SnSi6C7 (#160), at 2 GPa by GFN1-xTB (tight binding) => V/N 11.4 Å3/atom
TaNb3Se8 (P2/m), -0.75% uniaxial strain along [100] by r²SCAN => V/N 22.4 Å3/atom
Ta3Co8Al (#12), at 1.5 GPa by GGA-PBEsol => V/N 11.7 Å3/atom
Mg2SiO4 (#227) by rigid-ion Morse (force field) => V/N 9.7 Å3/atom [measured: volume = 9.36 Å³/atom (diffraction)]
CdZnO2 (P3m1), +4.5% biaxial strain in the (0001) plane by r²SCAN => V/N 14.5 Å3/atom
NaAsNBr (R3m) by GGA-PBEsol => V/N 17.0 Å3/atom
Pd4SiGe3 (I4mm) by GGA-PBE => V/N 15.7 Å3/atom
AgMnTi2F11 (#12) by PBE+U => V/N 14.2 Å3/atom
hexagonal close-packed Ni, opposite spins on successive (11-20) layers by GGA-PBEsol => V/N 10.4 Å3/atom [measured: Ni (Fm-3m): volume = 10.94 Å³/atom (diffraction)]
HfNbCN (#123), under biaxial strain of +1.5% in the (001) plane by GGA-PBEsol => V/N 11.5 Å3/atom
CrTi2HfN4 (#47), under biaxial strain of +2% in the (001) plane by GGA-PBEsol => V/N 9.9 Å3/atom
Mg3Ni2O6 (R-3c) by PBE+U => V/N 10.0 Å3/atom
alpha-GaPO4 by GGA-PBEsol => V/N 13.0 Å3/atom [measured: volume = 12.60 Å³/atom (173 K, diffraction)]
PbTiO3 (Amm2) by r²SCAN => V/N 12.6 Å3/atom [measured: PbTiO3 (P4mm): volume = 12.67 Å³/atom (158 K, diffraction)]
CoPd2Si6 (#139) by GGA-PBEsol => V/N 14.5 Å3/atom
GeO2 (P43212) by SevenNet-l3i5 (machine-learned potential) => V/N 15.8 Å3/atom [measured: GeO2 (P42/mnm): volume = 9.26 Å³/atom (diffraction)]